We ran PET-OMAD-S (machine-learned potential) on BrNa₂PPb [Cmmm, no. 65] (remark: without LO-TO splitting) and found that its highest Γ-point phonon frequency is 228 cm⁻¹.
When F₃In [Pm3̄m, no. 221] (under biaxial strain of -2.4% in the (001) plane) is calculated with TASK, the effective mass of electrons is 0.47 m₀.
When ordered Mg₀.₂₅Cd₀.₃₇₅Zn₀.₃₇₅O [P3m1, no. 156] (under biaxial strain of +1.2% in the (112̄0) plane) is calculated with DFT-PBEsol (remark: doubtful: the gap is so narrow that the bands may be inverted), the hole conductivity effective mass (directional harmonic mean) is 0.514 m₀.
When InPS₄ [I4̄, no. 82] (+2% equibiaxial strain in (001), other strain components zero) is calculated with DFT-PBE, the average nearest-neighbor distance is 2.141 Å, the smallest first-neighbour distance of sulfur is 2.063 Å and the distance from S to its farthest first-shell neighbor is 2.063 Å.
We ran DFT-r2SCAN on Hf3Ag [Pm-3m] and found that its density of states within about 0.2 eV of the Fermi energy is 1.424 states/eV per atom.
We ran DFT-PBE on ordered Cd₀.₈Hg₀.₂S [I4̄m2, no. 119] (+3% shear deformation between [100] and [001]) and found that its effective mass of electrons is 0.09 m₀.
When LaNaO₂ [R3̄m, no. 166] is calculated with DFT-PBE, the mean atomic volume is 20.4 A^3/atom.
When O₆SnSr₂Zr [P4mm, no. 99] is calculated with DFT-PBEsol, the mean atomic volume is 13.8 A^3/atom.
We ran DFT (LDA) on GaPb [I4̄m2, no. 119] (remark: doubtful: it includes the strain energy of another functional's geometry) and found that its ΔE_f is 0.21 eV/atom.
When SnSeTe [P3m1] is calculated with DFT (LDA), the density of states within about 0.2 eV of the Fermi energy is 0.499 states/eV per atom and the mean carrier speed at the Fermi energy is 7.983 10⁵ m/s.
When ordered Sn₀.₅Si₀.₅O₂ [P2₁, no. 4] is calculated with PBE0@PBE, the computed lowest direct band-gap energy E_dir is 5.139 eV.
We ran MS2 on 3C-SiC [F-43m] (+2% biaxial strain in the (001) plane) and found that its mean atomic volume is 10.6 A^3/atom. In experiments on unstrained SiC (F-43m), the volume is 10.35 Å³/atom (diffraction).
When a two-dimensional crystal of GaGeSbTe₄ is calculated with DFT (LDA) (remark: doubtful), the conduction band minimum below the vacuum level is 5.21 eV.
When K2SnGeCl6 [Pm] is calculated with DFT (LDA), the effective mass of electrons is 1.16 m₀.
When NbO₄Y [I4₁md, no. 109] is calculated with PBE+U (remark: doubtful), the effective mass of electrons is 2.81 m₀.
When 8H-ZnS [P63mc] is calculated with DFT-PBEsol, the frequency of the lowest Γ-point optical mode (negative values denote imaginary frequencies) is 28.54 cm⁻¹, the average ε_∞ is 6.047, the direction-averaged n(0) is 2.459 and the n_e − n_o is 0.006. In experiments on ZnS (ZnS type), the electronic permittivity is 5.07. In experiments on ZnS (sphalerite, F-43m), the refractive index is 2.37 (at 589 nm, mineral). In experiments on ZnS (wurtzite, P63mc), the size of the birefringence is 0.004 (single crystal, at 1400 nm).